First-principles data

| Compound | Symmetry | Functional | Debye characteristic temperature from elastic data [K] | lab value |
|---|---|---|---|---|
| Pb2TeS | P4/mmm | PET-OMAD-S (machine-learned potential) | 181.1 | - |
| Al₄N₂SbP | Pm | MACE-MPA-0 (machine-learned potential) | 427.3 | - |
| CsCl-type AlCo | - | GGA-PBEsol | 636.5 | Debye temperature 630 K (calorimetric, adiabatic low-temperature calorimetry) |
| Ag₃Pt | Pm-3m | GGA-PBE | 215.0 | - |
| NiCdSn₂ | P-3m1 | GGA-PBEsol | 256.3 | - |
| InGaS₃ | Cc | GGA-PBEsol | 237.1 | - |
| LiGaS2 | I-42d | GGA-PBE | 335.9 | - |
| ScIn₃Al₂N₆ | Cm | PET-OMat-S (machine-learned potential) | 482.3 | - |
| In2Al2P3As | Cmm2 | GFN1-xTB (tight binding) | 281.9 | - |
| ordered MgAl₀.₂₅In₀.₇₅ | R-3m | PET-MAD-S 1.6 (machine-learned potential) | 265.9 | - |
| BaSrZrTiO₆ | F-43m | SevenNet-l3i5 (machine-learned potential) | 526.0 | - |
| SnPbSi4C2Ge4 | Cm | PET-OMat-S (machine-learned potential) | 332.8 | - |
| BaNbSbO₆ | P312 | MACE-MPA-0 (machine-learned potential) | 348.6 | - |
| Mo₂WO₉ | Cmmm | r²SCAN | 655.7 | - |
| La₂BiAlO₆ | R-3 | SevenNet-0 (machine-learned potential) | 296.5 | - |
| ordered In₀.₇₅Ga₀.₂₅N | Pm | GFN1-xTB (tight binding) | 309.2 | - |